First-principles data

ordered TaTe<sub>0.5</sub>Se<sub>1.5</sub> (#156) by rev-vdW-DF2 => formation enthalpy -0.67 eV/atom
Li<sub>2</sub>SrSiS<sub>4</sub> (#121) by HSEsol => formation enthalpy -1.54 eV/atom
KLaP<sub>2</sub>Se<sub>6</sub> (#4) by r2SCAN+rVV10 => formation enthalpy -1.01 eV/atom
Ti<sub>5</sub>GeSi<sub>2</sub> (#63) by PBE => formation enthalpy -0.75 eV/atom
Ni<sub>4</sub>S<sub>3</sub>Br<sub>2</sub> (#166) by r2SCAN+rVV10 => formation enthalpy -0.55 eV/atom
HgIn(CO<sub>3</sub>)<sub>2</sub> (#148) by r2SCAN => formation enthalpy -1.28 eV/atom
LiCl (#186) by r2SCAN+rVV10 => formation enthalpy -2.11 eV/atom [measured: LiCl (Fm-3m): formation enthalpy -408.5 kJ/mol, or -2.117 eV/atom (compiled standard enthalpy)]
KAsSe<sub>2</sub> (#9) by PBE => formation enthalpy -0.63 eV/atom
Y<sub>2</sub>Fe<sub>3</sub>Si (#194) by r2SCAN => formation enthalpy -0.27 eV/atom
BaRuO<sub>2</sub>N (#123) by r2SCAN+rVV10 => formation enthalpy -1.43 eV/atom
SrVTcB<sub>6</sub> (#44) by r2SCAN => formation enthalpy -0.47 eV/atom
Ta<sub>7</sub>Te<sub>4</sub> (#119) by PBE => formation enthalpy -0.05 eV/atom
CrThO4(IO3)2 (P212121) by r2SCAN+rVV10 => formation enthalpy -1.62 eV/atom
TiNbS<sub>2</sub> (#25), no spin by r2SCAN => formation enthalpy -1.37 eV/atom
MnPd2F6 (P-31m) by PBE0 => formation enthalpy -1.89 eV/atom
Li<sub>4</sub>VO<sub>2</sub>F<sub>3</sub> (#12) by r2SCAN+U => formation enthalpy -2.87 eV/atom
Tl<sub>3</sub>TaSe<sub>4</sub> (#217) by vdW-DF-cx => formation enthalpy -0.53 eV/atom
Re<sub>2</sub>Be (#139) by PBE => formation enthalpy -0.08 eV/atom
ZnSeO<sub>3</sub>·H<sub>2</sub>O (#14) by r2SCAN+rVV10 => formation enthalpy -1.17 eV/atom [measured: formation enthalpy -1.2062 eV/atom (single crystal, 298 K, solution calorimetry)]
KPd<sub>2</sub>F<sub>5</sub> (#74) by r2SCAN => formation enthalpy -1.85 eV/atom
Rb<sub>3</sub>CrO<sub>4</sub> (#4) by r2SCAN+U => formation enthalpy -1.96 eV/atom
Ba<sub>2</sub>MoO<sub>5</sub> (#62) by r2SCAN => formation enthalpy -2.82 eV/atom
CsSiBr<sub>3</sub> (#31) by r2SCAN+rVV10 => formation enthalpy -1.12 eV/atom
Pd<sub>2</sub>AgCd (#225) by r2SCAN => formation enthalpy -0.30 eV/atom
Ra<sub>2</sub>LaTaO<sub>6</sub> (#164) by r2SCANh => formation enthalpy -3.09 eV/atom
Ba2Gd3H13 (P1) by PBE => formation enthalpy -0.53 eV/atom
K2PdAs2 (Cmcm) by PBE => formation enthalpy -0.52 eV/atom
YMg<sub>3</sub>NiSi (#63) by PBE => formation enthalpy -0.25 eV/atom
Ti2O (P321) by r2SCAN => formation enthalpy -1.95 eV/atom
ZrAuCd (#189) by r2SCAN => formation enthalpy -0.42 eV/atom
TiCrBe<sub>2</sub> (#123), no spin by r2SCAN => formation enthalpy 0.06 eV/atom
RbMnAs (#129) by r2SCAN => formation enthalpy -0.65 eV/atom